Simulation summary

Calculations on Cu2In2S3Se (C2) (-1.5% biaxial strain in the (001) plane) with r2SCAN yield a calculated minimum direct band gap of 0.295 eV. As measured, CuInSe0.5S1.5 (alloy, I-42d) has a band gap of 1.33 eV (film, 295 K, optical transmission).
Calculations on Ga2SeTe2 (R-3m) with PBE+D3(BJ) yield a V/N of 24.3 Å3/atom.
With optB88-vdW, we obtain for Cu<sub>3</sub>Pt (P-6m2) an electronic DOS in a window of about ±0.2 eV centered on the Fermi energy of 0.338 states/eV per atom and a ⟨v<sub>F</sub>⟩ of 8.646 10⁵ m/s.
Calculations on ordered Sn<sub>0.5</sub>Si<sub>0.5</sub>O<sub>2</sub> (Pmma) (lattice parameters set to GeSiO<sub>4</sub> values) with PBE0@PBE yield a calculated minimum direct band gap of 6.437 eV.
With HSE06@PBE, we obtain for ordered Ge<sub>2.5</sub>Si<sub>0.5</sub>N<sub>4</sub> (R-3m) a calculated minimum direct band gap of 3.397 eV.
With MACE-MPA-0+D3(BJ) (machine-learned potential), we obtain for AlGaO<sub>3</sub> (R3c) a V/N of 9.1 Å3/atom.
Calculations on hexagonal close-packed Ru (6 GPa) with WC yield a V/N of 13.2 Å3/atom. Experiment gives Ru (P63/mmc) at ambient pressure a volume of 13.57 Å³/atom (diffraction).
With PBEsol, we obtain for Zn<sub>2</sub>CaP<sub>2</sub> (P-3m1) (biaxially strained by -1% in the (0001) plane) a lowest zone-centre optic mode frequency (negative when imaginary) of 90.32 cm⁻¹.
Calculations on NaCl-type ScAs with r2SCAN yield an electronic DOS in a window of about ±0.2 eV centered on the Fermi energy of 0.108 states/eV per atom, a VRH shear modulus G of 60.25 GPa, a Hill Young's modulus E<sub>H</sub> of 148.2 GPa, an elastic stiffness c11 of 204.0 GPa, an elastic stiffness c12 of 35.28 GPa and an elastic stiffness c44 of 47.98 GPa.
With LDA, we obtain for alpha-GeSe (Pnma) a V/N of 21.6 Å3/atom. Experiment gives it a volume of 22.91 Å³/atom (diffraction).
Calculations on PdFe (R-3m) (biaxially strained by -1% in the (10-10) plane) with LDA yield a V/N of 12.7 Å3/atom.
Calculations on a nanosheet of Sb<sub>2</sub>SeTe<sub>2</sub> (uniaxial strain of +1% parallel to the shortest primitive vector) with HSE06@PBE (remark: doubtful) yield an electron affinity χ of 4.43 eV.
Calculations on ordered In<sub>0.8</sub>Al<sub>0.2</sub>As (R3m) with r2SCAN (remark: doubtful: it includes the strain energy of another functional's geometry) yield a formation enthalpy of -0.42 eV atom⁻¹.
With SevenNet-l3i5 (machine-learned potential), we obtain for NbAs<sub>2</sub>O<sub>6</sub> (Pbca) an incompressibility of 69 GPa.
With PBE+D3(BJ), we obtain for ReW<sub>3</sub>S<sub>2</sub>Se<sub>6</sub> (Pm) a formation enthalpy of -0.52 eV atom⁻¹.
With HSE06@PBE, we obtain for BaCaZr2O6 (P4/mmm) (started as P4/mmm (form 1)) a calculated minimum direct band gap of 5.211 eV.